Simulation summary

When Sc3CP (110) (Cmcm, no. 63) (6.6 Å thick) is calculated with GGA-PBEsol, the work function is 3.3 eV.

When CoPt4Ni3Si4 (Pm, no. 6) is calculated with optB88-vdW, the density of states within about 0.4 eV of the Fermi level is 0.310 states/eV per atom.

We ran GGA-PBEsol on S_Ag^0 in Na2AgAsS4 (I-4, no. 82) (32 atoms/cell) and found that its net spin moment of the cell is 0.999 μB and its largest spin moment on one atom is 0.147 μB.

We ran OFR2 on Pb_Ru in Ca2Ru2O7 (I41/amd, no. 141) (1 of 8 replaced) and found that its density of states within about 0.4 eV of the Fermi level is 0.680 states/eV per atom.

We ran GAM on a neutral Y vacancy in Y6UO12 (R-3) (38-atom cell) and found that its net spin moment of the cell is 2.999 μB and its largest spin moment on one atom is 0.513 μB.

When La2PdGe2 (010) (C2/m, no. 12) (6.6 Å thick) is calculated with rev-vdW-DF2, the density of states within about 0.2 eV of the Fermi level is 0.814 states/eV per atom.

When MnIr3Al2 (10-10) (P-3m1, no. 164) (3.7 Å thick) is calculated with r²SCAN+SOC (remark: doubtful: it includes the strain energy of another functional's geometry), the surface energy is 2.7 J/m2.

When quaternary Heusler CrFeCoGe (F-43m, no. 216) is calculated with PBEsol+DMFT, the largest lasting moment of a d shell in the paramagnet is 2.249 μB and the largest instantaneous moment of a d shell is 2.813 μB.

We ran GGA-PBEsol on a (110) surface slab of Ti3TaNb (~10 Å thick, indexed on the ordered crystal's axes, outermost Nb replaced by V) and found that its work function is 3.7 eV.

We ran SCAN+rVV10 on a neutral H interstitial in CoPdGe4 (R-3m) (24-atom cell) and found that its density of states within about 0.4 eV of the Fermi level is 0.351 states/eV per atom.

When CrB-type ScSi (Cmcm) is calculated with AM05, the density of states within about 0.4 eV of the Fermi level is 0.536 states/eV per atom.

We ran DFT-LDA on ordered Ba0.5Sr0.5 (10-10) (P-3m1, no. 164) (7.4 Å thick) and found that its work function is 2.5 eV.

When SrGeF6 (R-3m) is calculated with HSE06 hybrid DFT, the formation energy is -3.2 eV/atom.

We ran GGA-PBEsol on TlCuTiTe3 (P-1, no. 2) and found that its density of states within about 0.4 eV of the Fermi level is 0.383 states/eV per atom.

When Ca3PBr3 (Pm-3m, no. 221) is calculated with r2SCAN meta-GGA, the formation energy is -2.1 eV/atom.

When Ag_Ta in TaTe4 (tantalum tetratelluride) (C2/c, no. 15) (1 of 6 replaced) is calculated with HISS+SOC, the theoretical widest gap near the Fermi level is 0.362 eV and the theoretical gap between filled and empty levels is 0.362 eV. When undoped TaTe4 (P4/mcc) is measured, the band gap is 0 eV (metallic, no gap).

When Heusler ScPd2Al (110) (Fm-3m, no. 225) (11.1 Å thick) is calculated with GGA-PBEsol, the work function is 4.0 eV.

We ran SevenNet-0 (machine-learned potential) on SrPtCuAl5 (Imm2, no. 44) and found that its volume is 18 Å³/atom.

When Ca_Ti in antiferrodistortive strontium titanium trioxide (1 of 8 replaced) is calculated with LDA+U (remark: doubtful: the moment doesn't fit the electron count, so bands are partly filled on this k-mesh), the net spin moment of the cell is 1.075 μB and the largest spin moment on one atom is 0.108 μB.

We ran r2SCAN meta-GGA on Sr4Al2Ge2BiAs (Pm, no. 6) and found that its mean distance from As to its nearest neighbour is 2.373 Å and its mean distance from Bi to its nearest neighbour is 2.638 Å.

We ran r²SCAN+D3(BJ) on CaZnSi (P63/mmc, no. 194) and found that its density of states within about 0.4 eV of the Fermi level is 0.230 states/eV per atom.

When Ir3Rh (100) (I4/mmm, no. 139) (7.6 Å thick) is calculated with BEEF-vdW, the theoretical band gap is 0.0 eV.

When Al_Ti^0 (next to 8 Al, 1 Ta and 3 Ti) in Ti5TaAl6 (Cmmm, no. 65) (36 atoms/cell) is calculated with r2SCAN meta-GGA, the density of states within about 0.4 eV of the Fermi level is 0.671 states/eV per atom.

When a (10-10) surface slab of Hf6CuTe2 (~13 Å thick, indexed on the ordered crystal's axes) is calculated with r2SCAN meta-GGA, the work function is 3.7 eV.